First-principles data

[r2SCAN] Li5NbO5 [C2/m]: volume per atom = 9.7 Å³/atom
[r2SCAN+rVV10] Sr2BiInS5 [Cmc21]: volume per atom = 24.9 Å³/atom
[r2SCAN] monoclinic Rb2ZnZrSeS3 [Cm]: volume per atom = 25.7 Å³/atom
[LDA] tetragonal ZrAu [P4/nmm]: volume per atom = 18.9 Å³/atom
[HSE06] cubic Ba4Pb3TiO12 [Im-3m]: volume per atom = 14.8 Å³/atom
[r2SCAN] triclinic Ba24AuIn16P31 [P1]: volume per atom = 30.5 Å³/atom
[HSE06] triclinic BaFe2(P2O7)2 [P-1]: volume per atom = 13.7 Å³/atom; vs lab value: volume = 13.36 Å³/atom (295 K, diffraction)
[PBEsol] monoclinic La3GaHf5Se3S10 [C2/m]: volume per atom = 22.2 Å³/atom
[r2SCAN] AcNbO4 [I41/a]: volume per atom = 15.3 Å³/atom
[HSE06] RbTiTaO5 [Pnma]: volume per atom = 14.8 Å³/atom
[r2SCAN] triclinic Ba6Ga10Al2O23(O2) [P1]: volume per atom = 15.4 Å³/atom
[r2SCAN+rVV10] orthorhombic TiSn2O4 [Pbam]: volume per atom = 15.2 Å³/atom
[r2SCAN] rhombohedral CaHf6C5Bi2 [R-3m]: volume per atom = 16.4 Å³/atom
[r2SCAN] triclinic Na4W5S20 [P1]: volume per atom = 24.6 Å³/atom
[revTPSS] Pb15InTe16 [Im-3m]: volume per atom = 34.1 Å³/atom
[r2SCAN] triclinic Al16P8I13Br11 [P1]: volume per atom = 31.0 Å³/atom
[r2SCAN] monoclinic Co6O7(OH)5 [P21/m]: volume per atom = 7.4 Å³/atom
[r2SCAN+rVV10] hexagonal La2Ga2I [P63/mmc]: volume per atom = 27.9 Å³/atom
[PBEsol] Z-phase CrNbN: volume per atom = 10.9 Å³/atom; vs lab value: volume = 11.36 Å³/atom (diffraction)
[PBEsol] tetragonal AcNi2B2 [I4/mmm]: volume per atom = 13.9 Å³/atom
[r2SCAN] hexagonal LuZr2TaPbC3 [P-6m2]: volume per atom = 15.5 Å³/atom
[r2SCAN+rVV10] Zr6TaIn3C6Bi2 [P-3m1]: volume per atom = 17.7 Å³/atom
[r2SCAN] tetragonal Ti3Ge2Si2Se [I-4m2]: volume per atom = 15.8 Å³/atom
[r2SCAN] rhombohedral Lu2NiSb2 [R3m]: volume per atom = 23.5 Å³/atom